DFT results

Crystal; Space group; System; Theory; Result; experiment
bismuth chromite; R32, no. 155; under uniaxial strain of -2% in the [0001] direction; PBE; largest spin moment on one atom 3.026 μB; unstrained BiCrO3 (C2/c): ordered moment 2.55 μB (for Cr, by neutron diffraction)
SrVO3; Pm-3m; on the lattice of SrMoO3; PBE+U; net moment 0.20 μB per atom; -